Simulation summary

Compound & Symmetry & Case & Functional & Remark & Result & measured \\
\hline
LiH & Fm-3m & -2% uniaxial strain along [111] & GW (G0W0@PBEsol) & - & calculated band-gap energy 4.7 eV & - \\
caesium silver indium chloride double perovskite & Fm$\bar{3}$m, No. 225 & at 2 GPa & PBE0@PBE & - & calculated band-gap energy 3.1 eV & - \\
NbSbBr & P$\bar{6}$m2, No. 187 & +1% biaxial strain in the (0001) plane, other dimensions held & rev-vdW-DF2 & - & average nearest-neighbor distance ⟨d$_{NN}$⟩ 2.794 angstrom; minimum first-shell distance around Br 2.687 angstrom; maximum first-shell bond length around bromine 2.687 angstrom & - \\
elemental iron & I4/mmm, No. 139 & +2.25% shear strain between [110] and [001] & PBE & - & net magnetization 0.0 μ_B/atom & Fe (bct, I4/mmm): saturation moment per atom 2.2 μB (40 K, 0.8 nm film on MgO(001), Au capped, polarised neutron reflection) \\
MnCoPdNi & Pmm2, No. 25 & -1% biaxial strain in the (001) plane & LDA & - & density of states within about 0.2 eV of the Fermi energy 1.669 states/eV per atom; average electron speed at the Fermi level 1.610 10⁵ m/s; spin polarisation in the vicinity of the Fermi level 3.31 %; largest atomic spin magnetic moment 2.456 μB; E$_{strain}$ 2.676 meV/atom; mean in-plane stress σ$_{∥}$ (positive = tensile) -3.612 GPa & - \\
InPb & Pm$\bar{3}$m, No. 221 & - & PBEsol+SOC & - & density of states within about 0.2 eV of the Fermi energy 0.471 states/eV per atom; average electron speed at the Fermi level 12.16 10⁵ m/s & - \\
Ti$_{2}$MoPtSi$_{4}$ & Pm, No. 6 & - & PET-OMAD-S (machine-learned potential) & - & ΔH$_{f}$ -0.5 eV per atom & - \\
Y3Ga2N5 & C2/m & - & PET-MAD-S 1.6 (machine-learned potential) & - & ΔH$_{f}$ -1.2 eV per atom & - \\
HgZn$_{2}$SeTe$_{2}$ & P3m1, No. 156 & -1.2% biaxial strain in the (0001) plane & Stillinger-Weber (force field) & without LO-TO splitting & highest Γ-point phonon frequency 309 cm-1 & - \\
CuSn4 & Ccce & - & SCAN & - & mean atomic volume 24 Å³ per atom & - \\
HfPtSe$_{2}$Te$_{2}$ & P2/m, No. 10 & at 1.5 GPa & TPSS & - & calculated band-gap energy 0.0 eV & - \\
WTaRh3Al7 & P312 & - & PET-OMAD-S (machine-learned potential) & without LO-TO splitting & highest Γ-point phonon frequency 379 cm-1 & - \\
WTi$_{2}$SnS$_{8}$ & C2/m, No. 12 & +2% uniaxial strain along [001] & PBE & - & length of lattice vector a 11.74 angstrom; lattice parameter b 6.929 angstrom; lattice constant c 7.596 angstrom; ρ$_{calc}$ 4.187 g/cm^3; average nearest-neighbor distance ⟨d$_{NN}$⟩ 2.441 angstrom; minimum first-shell distance around Ti 2.430 angstrom & - \\
Nb$_{3}$VSe$_{8}$ & P3m1, No. 156 & - & LDA & - & density of states within about 0.4 eV of the Fermi energy 0.689 states/eV per atom; spin polarisation in the vicinity of the Fermi level -5.33 %; largest atomic spin magnetic moment 0.655 μB & - \\
Ni$_{2}$TeCS$_{2}$ & P2$_{1}$, No. 4 & -1% biaxial strain in the (001) plane & PBE & - & maximum first-shell bond length around carbon 2.079 angstrom; perpendicular strain ε$_{⊥}$ along the (001) normal 1.045 % & - \\
cubic barium metatitanate & Pm$\bar{3}$m, No. 221 & +1.5% uniaxial strain along [110], other dimensions held & vdW-DF-C09 & - & CBM effective mass 0.56 m₀ & BaTiO3 (P4mm): electron mass 6.5 m_e (n-type) \\
Nb$_{2}$CrSi$_{6}$ & C222, No. 21 & - & revPBE & - & mean atomic volume 14 Å³ per atom & - \\
fluorite cadmium difluoride & - & -1.2% biaxial strain in the (001) plane & MACE-MPA-0 (machine-learned potential) & - & mean atomic volume 14 Å³ per atom & unstrained CdF2 (Fm-3m): volume 13.03 Å³/atom (diffraction) \\
Mg$_{10}$GeBi & C2, No. 5 & at 1.5 GPa & PBE & - & mean atomic volume 22 Å³ per atom & - \\
AlBN$_{2}$ & P$\bar{4}$m2, No. 115 & - & PBE & - & static k value 11 & - \\
Cu2PdSn & P21/m & -0.5% biaxial strain in the (001) plane & r2SCAN & - & mean atomic volume 15 Å³ per atom & - \\
AgFeF4 & Cmmm & -0.5% uniaxial strain along [100] & PBEsol & - & maximum first-shell bond length around iron 2.015 angstrom; mean ε$_{trans}$ 0.170 % & - \\
akimotoite (magnesium metasilicate) & - & - & PET-MAD-S 1.6 (machine-learned potential) & - & G$_{H}$ 133.4 GPa; isotropic Young's modulus in the Voigt–Reuss–Hill (VRH) scheme 327.9 GPa; C11 450.2 GPa; C12 138.7 GPa; C13 69.95 GPa; C33 373.6 GPa & shear modulus 132 GPa (ilmenite, 298 K, Voigt-Reuss-Hill average), C11 472 GPa (ilmenite, single crystal), C12 168 GPa (ilmenite, single crystal), C13 78 GPa (single crystal, Brillouin spectroscopy at room conditions), C33 382 GPa (ilmenite structure, 298 K); MgSiO3 (phase not stated): Young's modulus 90 GPa (ceramic) \\
rock-salt InN & Fm-3m & - & PET-MAD-S 1.6 (machine-learned potential) & - & G$_{H}$ 105.9 GPa; isotropic Young's modulus in the Voigt–Reuss–Hill (VRH) scheme 267.3 GPa; C11 286.6 GPa; C12 137.9 GPa; C44 134.2 GPa; polycrystalline Poisson's ratio ν (Hill average) 0.262 & - \\